DFT results

r²SCAN gives a neutral Cu interstitial in marcasite FeS2 in Pnnm (24-atom cell) a calculated largest E_g near the Fermi energy of 0.445 eV and a calculated highest occupied to lowest unoccupied eigenvalue gap of 0.000 eV. PBEsol gives a neutral indium-site vacancy (VIn) in a sheet of BiInSe3 (35-atom supercell) (remark: doubtful: the moment doesn't fit the electron count, so bands are partly filled on this k-mesh) a calculated largest E_g near the Fermi energy of 0.977 eV and a calculated highest occupied to lowest unoccupied eigenvalue gap of 0.000 eV. r²SCAN+rVV10 predicts that K2Sb2Al2O7 in No. 164 has a calculated largest E_g near the Fermi energy of 3.747 eV and a calculated highest occupied to lowest unoccupied eigenvalue gap of 3.747 eV. HSE06 predicts that Cl substituting for S (next to 3 Sb) in a sheet of Bi2Sb2S3Te3 (1 in 6) has a calculated largest E_g near the Fermi energy of 0.995 eV and a calculated highest occupied to lowest unoccupied eigenvalue gap of 0.000 eV. r²SCAN gives GeSi3 in P-6m2 a calculated largest E_g near the Fermi energy of 0.553 eV and a calculated highest occupied to lowest unoccupied eigenvalue gap of 0.553 eV. HSE06 predicts that a neutral W-on-Mo antisite in WMoS2Te2 in P3m1 (24-atom cell) has a calculated largest E_g near the Fermi energy of 0.884 eV and a calculated highest occupied to lowest unoccupied eigenvalue gap of 0.884 eV. Experimentally, PbSe0.5Te0.5 (alloy, Fm-3m) has a band gap of 0.3 eV (300 K, optical gap). HSEsol gives Pb2SeTe in No. 166 a calculated largest E_g near the Fermi energy of 0.965 eV and a calculated highest occupied to lowest unoccupied eigenvalue gap of 0.965 eV. Measurements on Ga4As3P (alloy, F-43m) find a band gap of 1.72 eV (film, photoluminescence). rSCAN predicts that Ga4As3P in No. 215 has a calculated largest E_g near the Fermi energy of 0.959 eV and a calculated highest occupied to lowest unoccupied eigenvalue gap of 0.959 eV. LDA predicts that neutral zirconium on the hafnium site (ZrHf) in HfZr2S6 in No. 164 (36-atom supercell) has a calculated largest E_g near the Fermi energy of 0.757 eV and a calculated highest occupied to lowest unoccupied eigenvalue gap of 0.757 eV. PBE predicts that a germanium substitutional on silicon (GeSi) in PbSiC2 in No. 115 (site fraction 1/8) has a calculated largest E_g near the Fermi energy of 0.883 eV and a calculated highest occupied to lowest unoccupied eigenvalue gap of 0.883 eV. In experiments on AgAlO2 (Pna21), the band gap is 2.95 eV (powder). HSE06+D3(BJ) gives AgAlO2 in No. 194 a calculated largest E_g near the Fermi energy of 2.980 eV and a calculated highest occupied to lowest unoccupied eigenvalue gap of 2.980 eV. BLYP predicts that ferruccite (NaBF4) has a calculated largest E_g near the Fermi energy of 8.055 eV and a calculated highest occupied to lowest unoccupied eigenvalue gap of 8.055 eV.